LDA run on MoAsBr (R3m) finished: cell volume per atom = 19.3 A^3/atom
PET-OMat-S (machine-learned potential) run on InYBa2Se5 (Cmc21) finished: cell volume per atom = 31.1 A^3/atom [experiment: volume 29.37 Å³/atom (153 K, diffraction)]
PET-MAD-S 1.6 (machine-learned potential) run on K2TaSbO6 (P4/mmm) finished: cell volume per atom = 12.6 A^3/atom
PBEsol run on BiKO2 (P4mm) finished: cell volume per atom = 17.5 A^3/atom [experiment: BiKO2 (C2/c): volume 18.92 Å³/atom (diffraction)]
PBEsol run on Ga4Sb3N (P-43m) finished: cell volume per atom = 23.3 A^3/atom
PET-OMat-S (machine-learned potential) run on Ge3Si (P2/m) finished: cell volume per atom = 22.9 A^3/atom
WC run on iron (I4/mmm) finished: cell volume per atom = 10.4 A^3/atom [experiment: Fe (Im-3m): volume 11.78 Å³/atom (298 K, diffraction)]
PBE+D3(BJ) run on PtSSe (P1) finished: cell volume per atom = 18.7 A^3/atom
PBE run on Sr2MoWO8 (I-4) finished: cell volume per atom = 15.1 A^3/atom
PBE run on B20 nickel monosilicide, +1.6% (001) biaxial strain finished: cell volume per atom = 11.6 A^3/atom [experiment: unstrained NiSi (Pnma): volume 12.15 Å³/atom (diffraction)]
PBEsol run on Sc2RuFeO6 (C2/m) (remark: doubtful) finished: cell volume per atom = 11.3 A^3/atom
rigid-ion Morse (force field) run on brookite TiO2 (Pbca) finished: cell volume per atom = 10.8 A^3/atom [experiment: volume 10.72 Å³/atom (diffraction)]
PBEsol run on Pd2GeSi (Pmn21) finished: cell volume per atom = 15.2 A^3/atom
PBE run on ZrHf3Si4 (Pm), at 2 GPa finished: cell volume per atom = 17.1 A^3/atom
PBEsol run on Hg2SSe (P3m1), -1.2% (0001) biaxial strain finished: cell volume per atom = 26.9 A^3/atom
optB86b-vdW run on Nb2TaTiN4 (P4/mmm), pressure: 6 GPa finished: cell volume per atom = 10.4 A^3/atom
r2SCAN run on wolframite indium tantalate finished: cell volume per atom = 12.2 A^3/atom [experiment: volume 11.98 Å³/atom (diffraction)]
PBE+U run on Mn2NaKF7 (Imma) finished: cell volume per atom = 15.0 A^3/atom
PBE run on Nb3ZrSi4 (Pmm2) finished: cell volume per atom = 16.4 A^3/atom
RPBE run on RuMnVTi (P4mm) finished: cell volume per atom = 13.5 A^3/atom
PBE run on CsBrF (I4/mmm), -1.5% (001) biaxial strain finished: cell volume per atom = 29.8 A^3/atom
PBEsol run on CdMgSe2 (P3m1) finished: cell volume per atom = 27.1 A^3/atom
r2SCAN run on SnBaS3 (P63/mmc) finished: cell volume per atom = 26.1 A^3/atom
PBEsol run on AlGaCu2O4 (Pnnm), -3% (001) biaxial strain finished: cell volume per atom = 10.1 A^3/atom